DFT results

According to HSE06, NbRh3Ga2 in P4/mmm (lattice fixed to that of VRh3Ga2) (remark: without LO-TO splitting) has a highest zone-center phonon frequency of 271 cm-1.
According to r2SCAN, Ti2Pt2NiCuAl2 in P-4m2 (-3% strain along [001], no Poisson relaxation) (remark: without LO-TO splitting) has a highest zone-center phonon frequency of 367 cm-1.
At the PBEsol level, In2Al2P3As in R3m (+1% [0001] uniaxial strain) (remark: without LO-TO splitting) shows a highest zone-center phonon frequency of 429 cm-1.
According to PBEsol, RaSnF6 in R-3 (P = 12 GPa) (remark: without LO-TO splitting) has a highest zone-center phonon frequency of 586 cm-1.
At the r2SCAN level, WCoIr in Imm2 (remark: without LO-TO splitting) shows a highest zone-center phonon frequency of 226 cm-1.
According to r2SCAN, Ga2Al3PSb4 in R3m (remark: without LO-TO splitting) has a highest zone-center phonon frequency of 419 cm-1.
According to PBEsol, Co2ZrGe2 in I4/mmm ((110)-plane biaxial strain: +1.6%, cell clamped out of plane) (remark: without LO-TO splitting) has a highest zone-center phonon frequency of 323 cm-1.
At the PET-OMat-S (machine-learned potential) level, CsPbCO3F in P-6m2 (+1% biaxial strain parallel to (0001)) (remark: without LO-TO splitting) shows a highest zone-center phonon frequency of 1381 cm-1. Experiment gives unstrained CsPbCO3F (P-6m2) a highest zone-centre phonon of 1407 cm⁻¹ (vibrational spectroscopy).
At the PET-OMat-S (machine-learned potential) level, YAg2Si2 in I4/mmm (remark: without LO-TO splitting) shows a highest zone-center phonon frequency of 462 cm-1.
According to HSEsol, iron(II) sulfide (FeS) in P63/mmc (remark: without LO-TO splitting) has a highest zone-center phonon frequency of 392 cm-1.
According to r2SCAN, ZrCoNiSi2 in I-4m2 (-1% [001] uniaxial strain) (remark: without LO-TO splitting) has a highest zone-center phonon frequency of 506 cm-1.
At the PBEsol level, Cr3Si-type Ti3Pt (+1.5% shear deformation between [001] and [110]) (remark: without LO-TO splitting) shows a highest zone-center phonon frequency of 312 cm-1.
According to PBEsol, BeHgZnS3 in Imm2 (+0.75% biaxial strain parallel to (100)) (remark: without LO-TO splitting) has a highest zone-center phonon frequency of 535 cm-1.
According to r2SCAN, Ni3AgAu2In6 in R-3 (+4.5% biaxial strain in the (0001) plane) (remark: without LO-TO splitting) has a highest zone-center phonon frequency of 241 cm-1.
At the PBEsol level, BaMgB2O5 in C2 (-0.5% biaxial strain parallel to (100)) (remark: without LO-TO splitting) shows a highest zone-center phonon frequency of 1360 cm-1.
According to PBEsol, Fr6Se2IBr in P-6m2 (remark: without LO-TO splitting) has a highest zone-center phonon frequency of 141 cm-1.
According to PBEsol, WNi3Cd2 in P4/mmm (remark: without LO-TO splitting) has a highest zone-center phonon frequency of 239 cm-1.
At the r2SCAN level, Ga5P2As3 in C2 (lattice fixed to that of In5P2As3) (remark: without LO-TO splitting) shows a highest zone-center phonon frequency of 266 cm-1.
At the PBEsol level, HfVO4 in I41md (remark: without LO-TO splitting) shows a highest zone-center phonon frequency of 795 cm-1.
At the PET-OMAD-S (machine-learned potential) level, Mg2Cd2STe3 in Cm (remark: without LO-TO splitting) shows a highest zone-center phonon frequency of 287 cm-1.
According to rVV10, Zr3S3Se2Te in Cm ((001)-plane biaxial strain: +1.5%, cell clamped out of plane) (remark: without LO-TO splitting) has a highest zone-center phonon frequency of 294 cm-1.
According to PET-MAD-S 1.6 (machine-learned potential), Ga6P3As2Sb in P-4m2 (remark: without LO-TO splitting) has a highest zone-center phonon frequency of 361 cm-1.
At the WC level, Sc2S in P-3m1 (remark: without LO-TO splitting) shows a highest zone-center phonon frequency of 347 cm-1.
At the r2SCAN level, PtNiCuAl3 in P4mm (remark: without LO-TO splitting) shows a highest zone-center phonon frequency of 372 cm-1.
At the HSE06 level, NiAu8 in I4/mmm (remark: without LO-TO splitting) shows a highest zone-center phonon frequency of 145 cm-1.
According to r2SCAN, InCuSb2 in Cmmm (remark: without LO-TO splitting) has a highest zone-center phonon frequency of 213 cm-1.
At the PET-OMat-S (machine-learned potential) level, RbMoTeO6 in P312 (remark: without LO-TO splitting) shows a highest zone-center phonon frequency of 639 cm-1.
According to PET-OMAD-S (machine-learned potential), CsVN2 in Fd-3m (remark: without LO-TO splitting) has a highest zone-center phonon frequency of 1037 cm-1.
According to PET-OMat-S (machine-learned potential), thallium(I) selenide (Tl2Se) in P-3m1 (remark: without LO-TO splitting) has a highest zone-center phonon frequency of 106 cm-1.
According to HSE06, HfCu in P4/nmm (remark: without LO-TO splitting) has a highest zone-center phonon frequency of 174 cm-1.
According to MACE-MPA-0 (machine-learned potential), SbAlPAs in Cc (remark: without LO-TO splitting) has a highest zone-center phonon frequency of 347 cm-1.
According to PET-MAD-S 1.6 (machine-learned potential), Sc2In2S in R-3m (-1.5% strain along [11-20], no Poisson relaxation) (remark: without LO-TO splitting) has a highest zone-center phonon frequency of 361 cm-1.